Simulation summary

tetragonal MoPt₂Ni (space group P4/mmm)
functional: DFT-r2SCAN
volume: 14 Å³/atom

rhombohedral Cd₃BeS₂Te₂ (space group R3m)
functional: BEEF-vdW
volume: 28 Å³/atom

tetragonal In₄NAs₂Sb (space group I4̄)
functional: PET-MAD-S 1.6 (machine-learned potential)
volume: 26 Å³/atom

BaHgO2 (space group P63/mmc)
functional: DFT-r2SCAN
volume: 24 Å³/atom
expt.: BaHgO2 (P6322): volume 20.59 Å³/atom (diffraction)